Calculated properties

| crystal | space group | system | functional | result | experimental value |
|---|---|---|---|---|---|
| LuSc3S4F4 | I4mm | +0.75% biaxial strain in the (110) plane | HISS+SOC | V/N 14.2 Å³/atom | - |
| Li4Sr3Sn2N6 | C2/m | - | DFT-PBEsol | static dielectric constant κ 28.7 | - |
| ordered Sn0.5Si0.5C3 | P3m1 | - | DFT (r2SCAN) | calculated density 4.854 g cm⁻³; mean nearest-neighbour distance 1.619 angstrom; lattice constant a 2.929 angstrom; c-axis lattice parameter 10.08 angstrom; mean C-site bond distance (CN = 4) 1.753 angstrom | - |
| Rb4Pd2AsP3 | Pm | - | DFT (r2SCAN) | average distance between P and its 3 nearest neighbours 2.337 angstrom; average distance between As and its 3 nearest neighbours 2.459 angstrom | - |
| NaLiNb2O6 | R3 | - | AM05 | theoretical band gap Eg 4.04 eV | - |
| MgHfRuAu | F-43m | - | DFT (r2SCAN) | formation energy from the elements -0.45 eV atom⁻¹ | - |
| orthorhombic SiS2 | Ibam | - | r²SCAN+D3(BJ) | lattice constant a 5.489 angstrom; b-axis length 9.575 angstrom; c-axis lattice parameter 5.512 angstrom; calculated density 2.114 g cm⁻³; mean nearest-neighbour distance 2.128 angstrom; average distance between S and its 2 nearest neighbours 2.128 angstrom | a = 5.564 Å (structure determination, on the paper's own axes), density = 2.02 g/cm³ (orthorhombic) |
| Ta3Co | P4/mmm | - | DFT (r2SCAN) | V/N 16.0 Å³/atom | - |
| Ca2MgSbAs | Cmc21 | - | PET-OMat-S (machine-learned potential) | minimum optical phonon frequency ω_min at the Γ point (imaginary modes negative) 56.45 cm^-1; directionally averaged lattice thermal conductivity κL at 300 K 1.249 W m⁻¹ K⁻¹; orientation-averaged phonon thermal conductivity at 300 K for isotopically pure material 1.261 W m⁻¹ K⁻¹ | - |
| ZnSc2ZrN4 | I-4 | - | vdW-DF3-opt1 | mh* (harmonic average over directions) 2.001 m_e | - |
| Ga3PSb2 | I-4m2 | at 0.5 GPa | hybrid DFT (HSE06) | theoretical smallest direct gap 0.899 eV | - |
| Ti2NiPt | P4mm | - | PET-OMat-S (machine-learned potential) | polycrystalline shear modulus in the Voigt-Reuss-Hill approximation 53.98 GPa; aggregate Young's modulus Y (VRH) 143.8 GPa; C11 173.6 GPa; C12 117.6 GPa; C13 120.7 GPa; C33 231.1 GPa | - |